DFT results

compound  space group  case  theory  remark  result  lab value
Y₃GaO₆  #36  -  r²SCAN+rVV10  -  max. AOFM for longitudinal acoustic waves 0.39 10⁻¹⁵ s³/kg; largest Brillouin scattering figure of merit n⁷p²/ρv 34.8 10⁻⁹ m² s/kg; mean refractive index change per unit pressure 0.79 10⁻³ per GPa; maximum stress-optic coefficient 3.93 per TPa  -
SiAsS  #2  -  HSE  -  computed band gap 1.93 eV  -
ErIrGe  #62  (100) slab  r²SCAN  -  work function Φ 3.30 eV  -
SrErAl₃SiO₃N₄  #186  -  r²SCANh  without LO-TO splitting  top zone-centre optical mode 961 cm^-1  -
pucherite (BVO)  -  -  r²SCAN+rVV10  -  density 6.85 g/cc; energy above the convex hull of competing phases 14 meV atom⁻¹; cohesive energy 5.31 eV per atom  density 6.69 g/cm³ (pucherite)
ZnIn2S4  R3m  -  Boltzmann equation in r²SCAN+rVV10  -  off-diagonal share of the lattice thermal conductivity at 300 K from r2SCAN Boltzmann transport 5.00 %; mean ratio of phonon line width to phonon frequency at 300 K (DFT-BTE, r2SCAN) 2.70 %; r2SCAN BTE lattice thermal conductivity at 300 K, averaged over x, y and z 3.83 W/m-K  -
MgZn₂P₂  #164  -  QSGW with the vertex  -  quasiparticle band gap from QSGW including vertex corrections 1.50 eV; vertex-corrected QSGW direct band gap 2.36 eV  -
BiAl₂S₄  #126  -  DD-r²SCANH with spin-orbit coupling  -  computed band gap 2.81 eV  -
Mg₄CuIn  #97  (312) slab  r²SCAN  -  surface energy per unit area 0.73 J m-2  -
Co4InO8  F-43m  -  Boltzmann equation in r²SCAN+U  without scattering by spins  lattice thermal conductivity anisotropy κ_max/κ_min at 300 K (r2SCAN+U, BTE) 1.07; r2SCAN+U BTE phonon thermal conductivity κph in the direction of poorest heat conduction at 300 K 17.41 W/m-K; r2SCAN+U direction-averaged lattice thermal conductivity κL at 300 K 18.0 W/m-K  -
CuGa3P2Se2  P-4m2  -  r²SCAN+rVV10  -  formation energy -0.53 eV per atom  -
BiScO₄  #13  -  r²SCAN+rVV10  -  net spin moment 0.00 μ_B/atom  -
beta-SnS  Cmcm  -  HSE  -  computed band gap 0.56 eV  SnS (Pnma): band gap 1.08 eV (300 K, optical absorption)
SrWN3  P1  -  HSE  -  smallest HSE06 direct gap between the first and second conduction bands near the band edge (up to 5 eV) 1.32 eV  -
Ca(SH)I  #186  -  r²SCAN+rVV10  -  elastic shear modulus 9 GPa; Young's modulus of elasticity 23 GPa  -
Na₂Cu₂HfS₄  #12  -  HSE  -  computed smallest valence-to-conduction band separation at the same k-point 1.06 eV; computed Eg^SOC 1.06 eV; density 4.75 g/cc; energy above the convex hull of competing phases 9 meV atom⁻¹  -
Hf₃SnO₈  #2  -  r²SCAN  -  formation energy -3.28 eV per atom  -
KBa3Bi4O12  Pmm2  (110) surface  r²SCAN  -  surface energy per unit area 0.68 J m-2  -
BST50  #107  -  HSE  -  optical dielectric constant 4.94; min. optical phonon freq. (Γ point) -87 cm^-1; highest zone-centre phonon wavenumber with the longitudinal-optical (LO) correction 826 cm^-1  Ba0.5Sr0.5TiO3 (alloy, Pm-3m): electronic permittivity 5.37 (298 K, square of refractive index, film deposited at 0% OMR, refractive index squared)
Hf₂CBi  #166  -  r²SCAN  -  average volume per atom 18.4 Å^3/atom  -
TiNiZn₃  #129  -  r²SCAN  -  average volume per atom 13.5 Å^3/atom  -
HfCoGa5  P4/mmm  (113) surface, no spin  r²SCAN  -  surface energy per unit area 1.16 J m-2  -
barium cobalt tantalate  #164  -  r²SCAN+U  -  formation energy -3.15 eV per atom  -
TlNbB₂O₆  #33  -  HSE  -  computed smallest valence-to-conduction band separation at the same k-point 4.88 eV  -
BaDy₂CoO₅  #71  -  r²SCAN+U  -  average volume per atom 13.8 Å^3/atom  volume 13.93 Å³/atom (diffraction)
TiSnO4  Cmmm  (010) surface  r²SCAN  -  E_vac − E_VBM 7.45 eV  -
Ba₂LaBiO₆  #12  -  HSE  -  formation energy -2.40 eV per atom  -
Sr₂CuGeSi₂  #25  spin-orbit: if heavy  isotropic Eliashberg theory in r²SCAN  -  isotropic Eliashberg Tc 0.1 K  -
BiAuO₂  #15  -  HSE  -  net spin moment 0.00 μ_B/atom  -
Sr2La2MgSn3O12  P1  -  HSE  -  computed band gap 4.43 eV  -
indium sulfoiodide  #88  -  HSE  -  optical dielectric constant 3.59; min. optical phonon freq. (Γ point) 8 cm^-1; highest zone-centre phonon wavenumber with the longitudinal-optical (LO) correction 327 cm^-1  -
Sc₃P₂  #62  -  r²SCAN+rVV10  -  second-largest principal plasma energy ħω_p as a fraction of the largest 0.52; solar absorption efficiency of a flat surface 57 %; luminous transmittance in daylight (10 nm film) 51 %; plasmonic figure of merit −ε′/ε″ at 633 nm 0.00; R(633 nm) 31 %; polarization contrast in reflectance at 633 nm 5 points  -